First-principles data

At the GW (G0W0@PBEsol) level, Hf$_2$PtS$_2$Se$_4$ in Cm (-1% [001] uniaxial strain) shows a calculated direct gap E$_g$,dir of 1.581 eV.
According to PBEsol, Ba$_2$Au$_6$MgTl$_5$ in Pm has an electronic density of states near the Fermi level (within about 0.4 eV) of 0.414 states/eV per atom.
At the mBEEF level, USAs in P4/nmm shows a net magnetic moment μ of 0.89 μ_B/atom. As measured, it has a saturation moment per atom of 0.39 μB (4.2 K, spontaneous moment from easy-axis magnetisation).
At the PET-OMat-S (machine-learned potential) level, CaInVF$_6$ in P312 shows a second-order elastic constant C$_{44}$ of 9.88 GPa, a polycrystalline Poisson's ratio ν (Hill average) of 0.324, a v$_L$ (polycrystal) of 3.641 km s⁻¹, a polycrystalline transverse sound velocity of 1.859 km s⁻¹ and a Debye temperature (elastic) of 234.1 K.
According to PBEsol+DMFT, VNi$_7$ in Fm$\bar{3}$m (under biaxial strain of +3% in the (001) plane) has a calculated electronic band gap of 0.00 eV.
At the SCAN+rVV10 level, Pb$_2$Sn$_2$HgS$_5$ in Cm (under biaxial strain of +1.5% in the (001) plane) shows an average electron effective mass of 0.32 m₀.
According to QSGW, SiCl$_4$ (tetrachlorosilane) in I$\bar{4}$3m (under 0.5 GPa) has a calculated direct gap E$_g$,dir of 10.62 eV.
At the SOGGA level, NaCuFeTeSe in P3m1 shows a calculated electronic band gap of 0.00 eV.
According to r2SCAN, LaGa$_2$ in P6/mmm has an atomic volume of 23.9 Å3/atom. Experimentally, it has a volume of 23.79 Å³/atom (diffraction).
According to v2-sregTM, Co$_2$NiAl$_3$ in P3m1 has a net magnetic moment μ of 0.59 μ_B/atom.
At the r2SCAN level, TaTi2Cr4Mo in Pmmm shows an atomic volume of 13.8 Å3/atom.
According to r²SCAN+D3(BJ), P (phosphorus) in R$\bar{3}$m (relaxed from R$\bar{3}$m) has an atomic volume of 17.8 Å3/atom. As measured, P (Cmce) has a volume of 19.03 Å³/atom (293 K, diffraction).
According to OFR2, AgTl$_5$ in P4/mmm has a calculated electronic band gap of 0.00 eV.
At the r²SCAN+rVV10 level, AlB$_2$ (aluminum diboride) in P6/mmm (+3% [11$\bar{2}$0] uniaxial strain) shows an electronic density of states near the Fermi level (within about 0.2 eV) of 0.116 states/eV per atom, an E$_{strain}$ of 13.55 meV atom⁻¹ and a uniaxial stress (tension positive) of 16.52 GPa.
According to r2SCAN, Pb$_2$CdSnS$_4$ in P4mm has an atomic volume of 24.8 Å3/atom.
At the HSE06 level, Al3VO7 in R3m (on the lattice of Ga3VO7) shows a mean nearest-neighbour (NN) spacing of 1.790 Å and an avg. NN distance at the Al site (5 neighbors) of 1.920 Å.
At the DD-r²SCANH level, Zn2HfPbO6 in R3 shows a calculated electronic band gap of 2.94 eV.
According to DD-r²SCANH, C$_5$H$_8$Cl$_8$Nb$_2$O$_5$ in P2$_1$/c has a calculated electronic band gap of 4.88 eV.
According to r2SCAN, W$_3$GaC$_2$ in P6$_3$/mmc (under 16 GPa) has a (V − V$_0$)/V$_0$ of -5.211 %.
At the PBEsol level, NbCo$_3$Si$_2$ in P4/mmm (with the lattice vectors of NbCo$_3$Al$_2$) shows a mean nearest-neighbour (NN) spacing of 2.422 Å and an avg. NN distance at the Si site (8 neighbors) of 2.384 Å.
According to LDA, Ni$_2$CuAl in P2/m has an atomic volume of 10.9 Å3/atom.
According to evGW0@r²SCAN, InAl$_4$PSb$_4$ in I$\bar{4}$ (under 1.5 GPa) has a calculated direct gap E$_g$,dir of 2.099 eV.
According to PET-OMat-S (machine-learned potential), Ti$_5$VRhNi in Pmm2 has a G$_{Hill}$ of 45.12 GPa, a VRH-averaged elastic modulus E of 122.8 GPa, a polycrystalline Poisson's ratio ν (Hill average) of 0.361, a v$_L$ (polycrystal) of 5.751 km s⁻¹, a polycrystalline transverse sound velocity of 2.685 km s⁻¹ and a Debye temperature (elastic) of 365.1 K.
According to PBEsol+DMFT, ScIr$_2$Co in P4/mmm has a largest lasting magnetic moment of any d shell in the paramagnetic regime of 0.536 μ_B, an instantaneous d-shell moment (maximum over sites) of 1.554 μ_B and a mass enhancement factor of 1.402.